According to PBEsol+D3(BJ), Sb [P63/mmc] (remark: doubtful) has a near-Fermi-level density of states (DOS, window half-width ≈ 0.2 eV) of 0.426 states/eV per atom and an energy per atom referenced to the Pm-3m structure of 81.59 meV/atom.
At the DFT-LDA level, trigonal Pt3 Se5 Te1 [P3m1] shows a near-Fermi-level density of states (DOS, window half-width ≈ 0.2 eV) of 0.337 states/eV per atom.
According to SCAN, tetragonal Co1 Ni6 Pt1 [P4/mmm] has a near-Fermi-level density of states (DOS, window half-width ≈ 0.2 eV) of 0.943 states/eV per atom, a spin polarization near EF of -64.69 % and a largest single-site spin moment (m_max) of 1.980 Bohr magnetons.
According to DFT (PBE), tetragonal Al1 N1 W1 [P4/nmm] has a near-Fermi-level density of states (DOS, window half-width ≈ 0.2 eV) of 0.278 states/eV per atom.
At the DFT (PBE) level, NiAsS [Immm] shows a near-Fermi-level density of states (DOS, window half-width ≈ 0.2 eV) of 0.344 states/eV per atom.
At the rSCAN level, cubic Ag2 Au1 Sn1 [F-43m] shows a near-Fermi-level density of states (DOS, window half-width ≈ 0.2 eV) of 0.225 states/eV per atom and an average Fermi velocity of 11.03 10⁵ m/s.
At the DFT (PBEsol) level, hexagonal Ca1 Ga2 [P6/mmm] shows a near-Fermi-level density of states (DOS, window half-width ≈ 0.2 eV) of 0.459 states/eV per atom and an average Fermi velocity of 6.892 10⁵ m/s.
At the AM05 level, hcp Hf [P63/mmc] shows a near-Fermi-level density of states (DOS, window half-width ≈ 0.2 eV) of 0.809 states/eV per atom and an average Fermi velocity of 3.798 10⁵ m/s.
According to DFT (PBE), orthorhombic Mo3 Nb1 Ta1 Ti1 [Cmm2] has a near-Fermi-level density of states (DOS, window half-width ≈ 0.2 eV) of 0.967 states/eV per atom.
At the PBE+D2 level, trigonal Pd1 Se1 Te1 [P3m1] (+1.5% (0001) biaxial strain) shows a near-Fermi-level density of states (DOS, window half-width ≈ 0.2 eV) of 0.457 states/eV per atom.
When FePt (P4/mmm) is measured, the ordered moment is 2.8 μB (for Fe). At the DFT (PBEsol) level, FePt [Pm-3m] (remark: not the ground state) shows a near-Fermi-level density of states (DOS, window half-width ≈ 0.2 eV) of 1.388 states/eV per atom, an average Fermi velocity of 3.079 10⁵ m/s, a spin polarization near EF of -81.76 % and a largest single-site spin moment (m_max) of 2.932 Bohr magnetons.
At the SCAN level, L12 Mg3In [Pm-3m] shows a near-Fermi-level density of states (DOS, window half-width ≈ 0.2 eV) of 0.377 states/eV per atom and an average Fermi velocity of 10.67 10⁵ m/s.
At the WC level, tetragonal Au1 Ni1 O2 [P-4m2] (uniaxial strain ε = +2.4% along [110]) shows a near-Fermi-level density of states (DOS, window half-width ≈ 0.2 eV) of 0.684 states/eV per atom.
According to LAK, Ag2CoAl [P3m1] (at 2.5 GPa) has a near-Fermi-level density of states (DOS, window half-width ≈ 0.2 eV) of 0.356 states/eV per atom, a spin polarization near EF of -24.43 % and a largest single-site spin moment (m_max) of 1.782 Bohr magnetons.
According to DFT (PBEsol), Mn6CuAl [P4/mmm] (on the lattice of Ni6CuAl) (remark: doubtful) has a near-Fermi-level density of states (DOS, window half-width ≈ 0.2 eV) of 1.152 states/eV per atom, a spin polarization near EF of 36.67 % and a largest single-site spin moment (m_max) of 1.666 Bohr magnetons.
At the LDA (VWN) level, trigonal Ge3 Sn1 [P3m1] shows a near-Fermi-level density of states (DOS, window half-width ≈ 0.2 eV) of 0.095 states/eV per atom.
According to DFT (PBE), CuPt2O3 [I4/mmm] (on the lattice of CuNi2O3) has a near-Fermi-level density of states (DOS, window half-width ≈ 0.2 eV) of 0.500 states/eV per atom.
According to DFT (PBE), In2PSb [R3m] (-2.4% uniaxial strain along [1-100]) has a near-Fermi-level density of states (DOS, window half-width ≈ 0.2 eV) of 0.058 states/eV per atom, a strain energy Es of 3.347 meV/atom and a longitudinal stress in uniaxial tension (+) or compression (−) of -1.429 GPa.
At the DFT (PBEsol) level, monoclinic Ge2 Si4 Ta3 [C2] shows a near-Fermi-level density of states (DOS, window half-width ≈ 0.2 eV) of 0.378 states/eV per atom.
At the DFT (PBE) level, monoclinic Hf1 N4 Nb2 Ti1 [P2/m] (+1.5% biaxial strain parallel to (001), zero out-of-plane strain) shows a near-Fermi-level density of states (DOS, window half-width ≈ 0.2 eV) of 0.433 states/eV per atom, a strain energy Es of 9.245 meV/atom and an average in-plane normal stress (+ tensile, − compressive) of 9.143 GPa.
According to SCAN, orthorhombic Hf2 Si4 Ti1 W1 [Pmmm] (at 12 gigapascals) has a near-Fermi-level density of states (DOS, window half-width ≈ 0.2 eV) of 0.473 states/eV per atom.
At the DFT (PBE) level, rhombohedral Co3 Fe1 Mn1 Ni3 [R-3m] shows a near-Fermi-level density of states (DOS, window half-width ≈ 0.2 eV) of 1.171 states/eV per atom, a spin polarization near EF of -10.65 % and a largest single-site spin moment (m_max) of 2.731 Bohr magnetons.
According to DFT (PBEsol), orthorhombic Pd1 Sn4 [Ccce] (ε = -1.5% along [001], all other strain components zero) has a near-Fermi-level density of states (DOS, window half-width ≈ 0.2 eV) of 0.351 states/eV per atom, a strain energy Es of 2.069 meV/atom and a longitudinal stress in uniaxial tension (+) or compression (−) of -1.748 GPa.
At the DFT (PBE) level, monoclinic Co1 Ni1 Ru1 [P2_1/m] (+1.5% biaxial strain parallel to (100), zero out-of-plane strain) shows a near-Fermi-level density of states (DOS, window half-width ≈ 0.2 eV) of 1.453 states/eV per atom, a spin polarization near EF of -16.79 % and a largest single-site spin moment (m_max) of 1.210 Bohr magnetons.
At the RPBE level, A15 niobium-germanium (+2% biaxial strain parallel to (110), zero out-of-plane strain) shows a near-Fermi-level density of states (DOS, window half-width ≈ 0.2 eV) of 1.329 states/eV per atom.
At the r2SCAN meta-GGA level, MgCu2-type SrAl2 [Fd-3m] shows a near-Fermi-level density of states (DOS, window half-width ≈ 0.2 eV) of 0.454 states/eV per atom, an arithmetic mean of the Voigt and Reuss shear moduli of 41.03 GPa, a Young's modulus (Voigt–Reuss–Hill average) of 97.30 GPa, a stiffness matrix element C11 of 104.2 GPa, a stiffness matrix element C12 of 25.24 GPa and a stiffness matrix element C44 of 42.09 GPa.
At the DFT (PBEsol) level, orthorhombic Mo2 Nb1 Si4 Zr1 [Pmmm] (lattice fixed to that of ZrNbTi2Si4) shows a near-Fermi-level density of states (DOS, window half-width ≈ 0.2 eV) of 0.704 states/eV per atom.
According to PBE+D3(BJ), hexagonal Mo1 Re1 S2 Se2 [P-6m2] (+1.6% biaxial strain parallel to (0001), zero out-of-plane strain) has a near-Fermi-level density of states (DOS, window half-width ≈ 0.2 eV) of 0.467 states/eV per atom, a strain energy Es of 5.390 meV/atom and an average in-plane normal stress (+ tensile, − compressive) of 2.880 GPa.
According to optB88-vdW, Ti3Mo3Al4 [Amm2] (+2.25% shear strain between [001] and [100]) has a near-Fermi-level density of states (DOS, window half-width ≈ 0.2 eV) of 0.465 states/eV per atom, a strain energy Es of 2.821 meV/atom and a τ of 2.539 GPa.
At the DFT (PBEsol) level, tetragonal Ge1 Ru2 Si1 [P4/mmm] (-2% (110) biaxial strain) shows a near-Fermi-level density of states (DOS, window half-width ≈ 0.2 eV) of 0.152 states/eV per atom, a strain energy Es of 14.10 meV/atom and an average in-plane normal stress (+ tensile, − compressive) of -9.051 GPa.
According to DFT (PBE), tetragonal Ag2 Al3 Ni1 [P4/mmm] (+1.5% biaxial strain parallel to (001), zero out-of-plane strain) has a near-Fermi-level density of states (DOS, window half-width ≈ 0.2 eV) of 0.310 states/eV per atom, a strain energy Es of 4.790 meV/atom and an average in-plane normal stress (+ tensile, − compressive) of 3.308 GPa.
At the WC level, Hf2TiNb2N5 [I4mm] shows a near-Fermi-level density of states (DOS, window half-width ≈ 0.2 eV) of 0.366 states/eV per atom.